Formula; Symmetry; Theory; Remark; Formation energy from the elements [eV atom⁻¹]; observed
RbCl2F; P4/mmm; PET-MAD-S 1.6 (machine-learned potential); -; -1.55; -
Mo2WO6; P42/mnm; PBEsol; -; -1.98; -
In2Sc3LuF14; Imm2; PBEsol; -; -3.50; -
Zr3Te; P4/mmm; r2SCAN+D3(BJ)-ATM; -; -0.52; -
FeBi2MnO6; R-3; LAK; doubtful: it includes the strain energy of another functional's geometry; -1.60; -
In3Y4Mg; I4/mmm; PBEsol; -; -0.47; -
FeZr3N; Cmcm; HSE06; doubtful: it includes the strain energy of another functional's geometry; -0.64; -
M'-yttrium tantalate; P2/c; SevenNet-0 (machine-learned potential); -; -3.30; formation enthalpy -2067 kJ/mol (M' monoclinic, powder, 298 K, oxide melt solution calorimetry with literature oxide enthalpies)
AlCo2Sc; Pm-3m; PBEsol; -; -0.48; -
GaAl4N3As2; P1; SCAN; doubtful: it includes the strain energy of another functional's geometry; -0.79; -
Ti4AuN3; P63/mmc; HSE06; -; -1.52; -
Au2Pd2Ni3La2; Fmm2; PBEsol; -; -0.52; -
InZnZr2; Pmmm; WC; -; -0.30; -
PdNi2Sn; P4/mmm; r2SCAN; -; -0.21; -
Cu2AsSe2S; Cmc21; PET-OMat-S (machine-learned potential); -; -0.14; -
AlAg2; C2/c; r2SCAN; -; -0.05; -